{"formula": "B2 MgAg", "sg": "Pm-3m", "xc": "GGA-PBE", "elastic constant C44 [GPa]": 48.95, "Poisson's ratio (Hill average)": 0.305, "longitudinal speed of sound in a polycrystal [km/s]": 4.159, "transverse speed of sound in a polycrystal [km/s]": 2.202, "elastic Debye temperature [K]": 277.0, "experimental value": "C44 = 47.55 GPa (single crystal, 300 K, ultrasonic pulse-echo)"}
{"formula": "Pt", "sg": "Fm-3m", "xc": "GGA-PBEsol", "elastic constant C44 [GPa]": 80.26, "Poisson's ratio (Hill average)": 0.392, "longitudinal speed of sound in a polycrystal [km/s]": 4.201, "transverse speed of sound in a polycrystal [km/s]": 1.771, "elastic Debye temperature [K]": 241.7, "experimental value": "C44 = 76.5 GPa (single crystal, 300 K), Poisson's ratio = 0.38 (polycrystal, 295 K), longitudinal speed of sound = 4.15 km/s, transverse speed of sound = 1.67 km/s (polycrystal, 293 K), Debye temperature = 240 K (low-temperature value)"}
{"formula": "BeZnS2", "sg": "P63mc", "xc": "PET-OMat-S (machine-learned potential)", "elastic constant C44 [GPa]": 39.09, "Poisson's ratio (Hill average)": 0.259, "longitudinal speed of sound in a polycrystal [km/s]": 6.431, "transverse speed of sound in a polycrystal [km/s]": 3.667, "elastic Debye temperature [K]": 469.1}
{"formula": "InN", "case": "under 10 GPa", "xc": "GGA-PBEsol", "elastic constant C44 [GPa]": 44.07, "Poisson's ratio (Hill average)": 0.376, "longitudinal speed of sound in a polycrystal [km/s]": 5.758, "transverse speed of sound in a polycrystal [km/s]": 2.570, "elastic Debye temperature [K]": 354.4, "experimental value": "InN (P63mc): C44 = 55 GPa (film, grazing-incidence inelastic x-ray scattering); InN (wurtzite, P63mc) at ambient pressure: Debye temperature = 660 K (calorimetric, calorimetry)"}
{"formula": "cubic CdCa", "sg": "No. 221", "case": "using the SrCd cell parameters", "xc": "r²SCAN", "elastic constant C44 [GPa]": 18.25, "Drude plasma energy (mean over directions) [eV]": 6.171, "resistivity times mean free path, ρλ (mean over directions) [10⁻¹⁶ Ω m²]": 11.46, "Poisson's ratio (Hill average)": 0.142, "longitudinal speed of sound in a polycrystal [km/s]": 2.991, "transverse speed of sound in a polycrystal [km/s]": 1.932}
{"formula": "tetragonal Al2CuIr", "sg": "No. 123", "xc": "PET-OMat-S (machine-learned potential)", "elastic constant C44 [GPa]": 99.73, "Poisson's ratio (Hill average)": 0.322, "longitudinal speed of sound in a polycrystal [km/s]": 5.079, "transverse speed of sound in a polycrystal [km/s]": 2.601, "elastic Debye temperature [K]": 363.9}
{"formula": "tetragonal Ti2ZrHfN4", "sg": "No. 119", "xc": "PET-MAD-S 1.6 (machine-learned potential)", "elastic constant C44 [GPa]": 105.1, "Poisson's ratio (Hill average)": 0.250, "longitudinal speed of sound in a polycrystal [km/s]": 7.225, "transverse speed of sound in a polycrystal [km/s]": 4.171, "elastic Debye temperature [K]": 623.4}
{"formula": "tetragonal GaAgRuTi", "sg": "No. 119", "xc": "PET-MAD-S 1.6 (machine-learned potential)", "elastic constant C44 [GPa]": 69.45, "Poisson's ratio (Hill average)": 0.370}
{"formula": "rhombohedral ordered Sc0.5In0.5N", "sg": "No. 166", "xc": "PET-OMat-S (machine-learned potential)", "elastic constant C44 [GPa]": 74.32, "Poisson's ratio (Hill average)": 0.273, "longitudinal speed of sound in a polycrystal [km/s]": 6.899, "transverse speed of sound in a polycrystal [km/s]": 3.856, "elastic Debye temperature [K]": 553.9}
{"formula": "tetragonal Ga2InSb3", "sg": "No. 119", "xc": "PET-OMAD-S (machine-learned potential)", "elastic constant C44 [GPa]": 29.86, "Poisson's ratio (Hill average)": 0.283, "Vickers hardness (empirical estimate) [GPa]": 3.453, "longitudinal speed of sound in a polycrystal [km/s]": 3.662, "transverse speed of sound in a polycrystal [km/s]": 2.016, "elastic Debye temperature [K]": 214.2}
{"formula": "rock-salt ScS", "xc": "GGA-PBEsol", "elastic constant C44 [GPa]": 35.81, "Poisson's ratio (Hill average)": 0.270, "longitudinal speed of sound in a polycrystal [km/s]": 7.135, "transverse speed of sound in a polycrystal [km/s]": 4.003, "elastic Debye temperature [K]": 515.6}
{"formula": "rhombohedral MoGeC2", "sg": "No. 160", "xc": "PET-MAD-S 1.6 (machine-learned potential)", "elastic constant C44 [GPa]": 70.53, "Poisson's ratio (Hill average)": 0.295, "longitudinal speed of sound in a polycrystal [km/s]": 6.803, "transverse speed of sound in a polycrystal [km/s]": 3.667, "elastic Debye temperature [K]": 525.8}
{"formula": "w-BN", "sg": "No. 186", "xc": "PET-OMAD-S (machine-learned potential)", "elastic constant C44 [GPa]": 312.7, "Poisson's ratio (Hill average)": 0.130, "Vickers hardness (empirical estimate) [GPa]": 54.27, "longitudinal speed of sound in a polycrystal [km/s]": 15.52, "transverse speed of sound in a polycrystal [km/s]": 10.12, "elastic Debye temperature [K]": 1831, "experimental value": "Knoop hardness = 33.3 GPa (Knoop microhardness), longitudinal speed of sound = 16000 m/s, or 16 km/s (wurtzite, orientational average, inelastic X-ray scattering), transverse speed of sound = 11450 m/s (wurtzite, orientational average, inelastic X-ray scattering), Debye temperature = 1460 K (w-BN (wurtzite)); BN (cubic, F-43m): Poisson's ratio = 0.15"}
{"formula": "trigonal TiHfCN", "sg": "No. 156", "xc": "SevenNet-l3i5 (machine-learned potential)", "elastic constant C44 [GPa]": 94.40, "Poisson's ratio (Hill average)": 0.285, "longitudinal speed of sound in a polycrystal [km/s]": 6.650, "transverse speed of sound in a polycrystal [km/s]": 3.648, "elastic Debye temperature [K]": 541.0, "experimental value": "TiHfCN (alloy, Fm-3m): Poisson's ratio = 0.21 (sound velocity)"}
{"formula": "B2 ScCu", "xc": "r²SCAN", "elastic constant C44 [GPa]": 50.18, "Drude plasma energy (mean over directions) [eV]": 5.532, "resistivity times mean free path, ρλ (mean over directions) [10⁻¹⁶ Ω m²]": 9.389, "Poisson's ratio (Hill average)": 0.305, "longitudinal speed of sound in a polycrystal [km/s]": 5.369, "transverse speed of sound in a polycrystal [km/s]": 2.844}
{"formula": "tetragonal PtRhCu2", "sg": "No. 139", "xc": "SevenNet-l3i5 (machine-learned potential)", "remark": "doubtful: it relaxed to a cell whose proportions differ from the given one's by over 8%", "elastic constant C44 [GPa]": 108.5, "Poisson's ratio (Hill average)": 0.380, "longitudinal speed of sound in a polycrystal [km/s]": 4.219, "transverse speed of sound in a polycrystal [km/s]": 1.859, "elastic Debye temperature [K]": 262.5}
{"formula": "trigonal Al3CuCo", "sg": "No. 156", "xc": "EAM (force field)", "elastic constant C44 [GPa]": 21.26, "Poisson's ratio (Hill average)": 0.417, "longitudinal speed of sound in a polycrystal [km/s]": 5.077, "transverse speed of sound in a polycrystal [km/s]": 1.913, "elastic Debye temperature [K]": 257.9}
{"formula": "hexagonal VTa2N3", "sg": "No. 187", "xc": "GGA-PBEsol", "elastic constant C44 [GPa]": 248.1, "Poisson's ratio (Hill average)": 0.210, "longitudinal speed of sound in a polycrystal [km/s]": 7.392, "transverse speed of sound in a polycrystal [km/s]": 4.478, "elastic Debye temperature [K]": 685.1}
{"formula": "tetragonal ordered W0.75Mo0.25", "sg": "No. 123", "xc": "CHGNet 0.3.0 (machine-learned potential)", "elastic constant C44 [GPa]": 64.43, "Poisson's ratio (Hill average)": 0.412, "longitudinal speed of sound in a polycrystal [km/s]": 4.816, "transverse speed of sound in a polycrystal [km/s]": 1.860, "elastic Debye temperature [K]": 248.5}
{"formula": "trigonal GaYScN3", "sg": "No. 156", "xc": "PET-OMat-S+D3(BJ) (machine-learned potential)", "elastic constant C44 [GPa]": 74.00, "Poisson's ratio (Hill average)": 0.320, "longitudinal speed of sound in a polycrystal [km/s]": 6.982, "transverse speed of sound in a polycrystal [km/s]": 3.592, "elastic Debye temperature [K]": 527.9}
{"formula": "rock-salt HfN", "sg": "No. 225", "xc": "GGA-PBEsol", "elastic constant C44 [GPa]": 126.3, "Poisson's ratio (Hill average)": 0.254, "longitudinal speed of sound in a polycrystal [km/s]": 6.090, "transverse speed of sound in a polycrystal [km/s]": 3.496, "elastic Debye temperature [K]": 514.9, "experimental value": "C44 = 150 GPa (295 K, neutron scattering), Poisson's ratio = 0.28 (sound velocity), Debye temperature = 421 K (B1, calorimetric, computed per mole of metal atoms only, low-temperature specific heat)"}
{"formula": "rhombohedral SrCAs2", "sg": "No. 166", "xc": "rev-vdW-DF2", "elastic constant C44 [GPa]": -2.36}
{"formula": "CsCl-type CsBr", "sg": "No. 221", "case": "under 4 GPa", "xc": "GGA-PBE", "elastic constant C44 [GPa]": 16.88, "Poisson's ratio (Hill average)": 0.288, "longitudinal speed of sound in a polycrystal [km/s]": 3.139, "transverse speed of sound in a polycrystal [km/s]": 1.712, "elastic Debye temperature [K]": 174.4, "experimental value": "CsBr (CsCl structure, Pm-3m) at ambient pressure: Debye temperature = 123 K (298 K, from Debye-Waller factors, X-ray/neutron diffraction or Mossbauer); CsBr (CsCl type, Pm-3m) at ambient pressure: longitudinal speed of sound = 2.478 km/s (single crystal, 298 K, Hill average of single-crystal constants, ultrasonic pulse), transverse speed of sound = 1.408 km/s (single crystal, 298 K, Hill average of single-crystal constants, ultrasonic pulse); CsBr (Pm-3m) at ambient pressure: Poisson's ratio = 0.27; CsBr (cubic, Pm-3m) at ambient pressure: C44 = 7.49 GPa (single crystal, 298 K)"}
{"formula": "BeCdSSe", "sg": "P3m1", "xc": "MACE-MPA-0 (machine-learned potential)", "elastic constant C44 [GPa]": 24.53, "Poisson's ratio (Hill average)": 0.325, "longitudinal speed of sound in a polycrystal [km/s]": 4.431, "transverse speed of sound in a polycrystal [km/s]": 2.255, "elastic Debye temperature [K]": 270.7}